Simulation summary

r²SCAN predicts that SrPd4Au2 (I4/mmm) has an absolute value of the nuclear quadrupole coupling constant of gold of 99.8 MHz and a highest ν_NQR(Au) of 49.9 MHz.
G₀W₀@HSE06 gives ceria (CeO2) (Fm-3m) (r2SCAN-optimized structure) a computed Eg of 3.8 eV. When it is measured, the band gap is 3.2 eV (fluorite, single crystal, UV-visible absorption).
r²SCAN gives CaH2P2O7 (C2/c) (at 600 K) an ω at 90% κph accumulation (100 nm grains) of 242 cm⁻¹.
r²SCAN + spin-orbit coupling gives electrons in the conduction band of Ru4Al3B2 (P4/mmm) (remark: The undoped crystal's own electrons and holes change the coefficient by 10 μV/K or more up to 10²¹ per cm³ at 300 K, up to 10²¹ at 600 K and up to 10²¹ at 900 K, and the second set's often at heavier doping and lower temperature too. Those values, of which some even have their sign reversed, hang on the overlap, and on giving electrons and holes the same relaxation time. r2SCAN can close a real gap. HSE06 gives these bands no gap) a S (600 K, doping 1e+18 cm⁻³) of 4 μV K⁻¹, a S (600 K, doping 1e+19 cm⁻³) of 4 μV K⁻¹ and a S (600 K, doping 1e+21 cm⁻³) of 6 μV K⁻¹.
r²SCAN+U gives CuNiP2O7 (C2) (at 300 kelvin) a lattice heat conductivity of 1.5 W/m·K and a κL (isotopically pure) of 1.5 W/m·K.
r²SCAN + spin-orbit coupling predicts that RuZn3 (I4/mmm) has a m_orb(Ru) for M ∥ c of 0.041 μB and an orbital moment of Ru for a-axis magnetisation of 0.031 μB.
r²SCAN gives a neutral silicon-site vacancy in wurtz-stannite Cu2HgSiS4 (Si-rich limit) (remark: ends as Cu on Si's site beside a vacancy of Cu) a formation energy E_f of 3.1 eV.
r²SCAN gives SrPd2GeSb (P4/nmm) a shear modulus G of 24.3 GPa and an A^U of 0.63.
r²SCAN + spin-orbit coupling predicts that FePt6Cu2 (P4_2/mnm) has a magnetic anisotropy energy density of -1.51 MJ/m³ and a magnetic anisotropy energy (MAE) of -1.2 meV per magnetic atom.
r²SCAN predicts that Ba6Pt2AuN (R3) has a Fermi-level density of states of 0.42 per eV per atom and an unrenormalised electronic heat capacity coefficient of 10.0 mJ/(mol K²).
r²SCAN + spin-orbit coupling predicts that CrFe2 (P-3m1) has a magnetic anisotropy energy density of -0.0012 MJ/m³ and a magnetic anisotropy energy (MAE) of -0.0001 meV per magnetic atom.
r²SCAN gives the 197Au Mössbauer spectrum of Ti10AuSn6 (P-31m) a quadrupolar splitting for Au of -0.01 mm/s.